First-principles data

crystal; space group; case; functional; remark; result; observed
BaCaMg4As4; P2/m; -; LAK; -; calculated band gap 1.7 eV; -
ordered InP0.25Sb0.75; P-4m2; -; SevenNet-l3i5 (machine-learned potential); -; "elastic constant C44 18.62 GPa; Poisson's ratio (Hill average) 0.332; Vickers hardness (empirical estimate) 2.373 GPa; longitudinal speed of sound in a polycrystal 3.454 km/s; transverse speed of sound in a polycrystal 1.734 km/s; elastic Debye temperature 178.8 K"; -
MgZn3Sb2S; P4/mmm; -; AM05; -; density of states within about 0.2 eV of the Fermi level 0.360 states/eV per atom; -
Bi6S2Se3Te4; Cm; -; LDA; doubtful: the gap is so narrow that the bands may be crossed or inverted; calculated smallest direct gap 0.086 eV; -
WC-type MoN; -; -; vdW-DF-cx; without LO-TO splitting; top optical phonon 510 cm-1; -
Ga2AsSb; P3m1; -; PBEsol; -; volume 26 Å³/atom; -
TiSe; P6_3/mmc; -; PBEsol; -; volume 16 Å³/atom; volume = 17.06 Å³/atom (diffraction)
NdAlGe; I4_1md; (001) in-plane biaxial strain of -1.2%; LDA; -; "lattice constant a 4.113 Å; lattice constant c 14.73 Å; density 6.500 g/cm³; mean distance to the nearest neighbour 2.656 Å; shortest distance from Nd to its first shell of neighbours 3.144 Å; longest distance from Nd to its first shell of neighbours 3.229 Å"; unstrained NdAlGe (LaPtSi-type tetragonal, I41md): a = 4.236, c = 14.657 Å (300 K, powder XRD)
Pt2Si; P63/mmc; -; PBEsol; -; density of states within about 0.2 eV of the Fermi level 0.421 states/eV per atom; -
Na4AgF3Br2; Immm; -; PBEsol; doubtful; hole mass (harmonic mean over directions) 0.832 m_e; -
PtSTe; F-43m; -; CHGNet 0.3.0 (machine-learned potential); -; "longitudinal speed of sound in a polycrystal 2.403 km/s; transverse speed of sound in a polycrystal 1.144 km/s; elastic Debye temperature 131.2 K"; -
TiTa2Nb2N5; I4/mmm; -; PBEsol; doubtful; density of states within about 0.2 eV of the Fermi level 0.469 states/eV per atom; -
TiSiO4; F-43m; P = 6 GPa; r2SCAN; doubtful; hole mass (harmonic mean over directions) 1.630 m_e; -
delafossite CuAlO2; R-3m; -; PBE; -; bulk modulus 163 GPa; bulk modulus = 200 GPa (high-pressure X-ray diffraction)
TiNbSe4; P-4m2; -; MACE-MPA-0 (machine-learned potential); -; lowest optical phonon at the zone centre (negative if imaginary) 10.85 cm⁻¹; -
ordered Mg0.25Hg0.75Te; Pm; -; PBEsol; -; mean distance from the Te site to its first shell of neighbours 2.810 Å; -